Simulation summary

Formula, Symmetry, Case, lab value, Functional, Remark, Result
MgCuVO4, Cmcm, "sulfur dopant on an oxygen site (S_O) (4-fold site), 1/16 substitution", -, DFT (PBEsol), -, substitution energy 2.95 eV
scandium vanadate (ScVO4), Cmcm, "hafnium dopant on a vanadium site (Hf_V), 1/6 substitution", "undoped ScVO4 (I41/amd): optical gap = 3.49 eV (77 K, lowest band of the luminescence excitation spectrum)", vdW-DF-C09, -, calculated widest gap near the Fermi level 2.918 eV; calculated gap between filled and empty levels 0.072 eV
Ca3PdGa3Ge2, P31m, "neutral Ge-on-Pd antisite, 54-atom cell, from the pure elements", -, vdW-DF-cx, doubtful: it includes the strain energy of another functional's geometry, defect formation energy 0.69 eV
FeCo5 (110), P4/mmm, 3.5 Å thick, -, vdW-DF-C09, -, work function 4.36 eV
CrRu2 (010), Pnma, 6.0 Å thick, -, DFT (PBEsol), -, mean distance to the nearest neighbour 2.416 Å; distance between the film's outermost nuclei 4.020 Å; shortest distance between two atoms 2.339 Å
PdPt3Te7Se, P1, -, -, DFT (PBEsol), "doubtful: differences from other cells or methods may come from unequal k-meshes, smearings or other settings", bulk modulus 105 GPa
Mg3RhCu2, P-3m1, -, -, r2SCAN+D3(BJ)-ATM, -, energy of formation -0.22 eV/atom
Ag2Cu3In (010), Cm, 9.1 Å thick, -, DFT (PBEsol), -, calculated band gap 0.00 eV
K3H2F, Immm, "oxygen dopant on a fluorine site (O_F), 1/5 substitution", -, PBEsol+D3(BJ), -, net spin moment of the cell 1 μB; largest spin moment on one atom 0.753 μB
Ca2PtAu, Fm-3m, "zirconium dopant on a calcium site (Zr_Ca), 1/16 substitution", -, r2SCAN meta-GGA, -, density of states within about 0.4 eV of the Fermi level 0.466 states/eV per atom
TlFeS2, C2/m, -, volume = 23.69 Å³/atom (diffraction), r2SCAN+rVV10, not the ground state; doubtful, volume 21.2 Å³/atom
HfFe2Al, P4/mmm, "Zr substituting for Hf, 25% Zr", -, DFT (PBEsol), -, density of states within about 0.4 eV of the Fermi level 1.060 states/eV per atom; spin polarisation near the Fermi level -37.84 %; net spin moment of the cell 2.73 μB; largest spin moment on one atom 0.404 μB